With RPBE, we obtain for monoclinic Ga4Al2P5As (Cm) (ε_biax = -2% in the (001) plane) a V/N of 22 Å³/atom.

Calculations on cubic cadmium diphosphide (Pa-3) with DFT (PBE) yield a V/N of 22 Å³/atom. Experiment gives CdP2 (Pna21) a volume of 23.07 Å³/atom (diffraction).

Calculations on orthorhombic CuSn2Zn3O6 (Pmm2) (under 6 GPa) with PBE+D3(BJ) yield a V/N of 12 Å³/atom.

With MACE-MPA-0+D3(BJ) (machine-learned potential), we obtain for W3MoSe8 (Imm2) (-1.6% biaxial strain in the (010) plane) a V/N of 20 Å³/atom.

Calculations on hexagonal iron diboride (P6/mmm) (uniaxial [0001] strain of -2.4%) with CHGNet 0.3.0 (machine-learned potential) yield a V/N of 7 Å³/atom. In experiments on unstrained FeB2 (P6/mmm), the volume is 8.12 Å³/atom (diffraction).

With DFT (PBE), we obtain for L12 NbCo3 (Pm-3m) a V/N of 12 Å³/atom.

With PET-MAD-S 1.6 (machine-learned potential), we obtain for monoclinic ordered W0.6Mo0.4 (C2/m) a V/N of 16 Å³/atom.

Calculations on cubic BYNO (Fm-3m) (ε_biax = -0.5% in the (111) plane) with PET-MAD-S 1.6+D3(BJ) (machine-learned potential) yield a V/N of 15 Å³/atom. When unstrained Ba2YNbO6 (Fm-3m) is measured, the volume is 14.99 Å³/atom (diffraction).

With optB88-vdW, we obtain for monoclinic ordered WS1.25Se0.75 (Pm) a V/N of 20 Å³/atom.

Calculations on Bi2Sb2Se3Te3 (Cm) (+3% biaxial strain in the (001) plane) with PET-MAD-S 1.6+D3(BJ) (machine-learned potential) yield a V/N of 32 Å³/atom.

Calculations on rhombohedral ScZnInO4 (R3m) (ε_biax = +1% in the (0001) plane) with PET-OMat-S (machine-learned potential) yield a V/N of 13 Å³/atom.

Calculations on Ga3Al3As5Sb (P3m1) (+2% biaxial strain in the (0001) plane) with GFN1-xTB (tight binding) yield a V/N of 24 Å³/atom.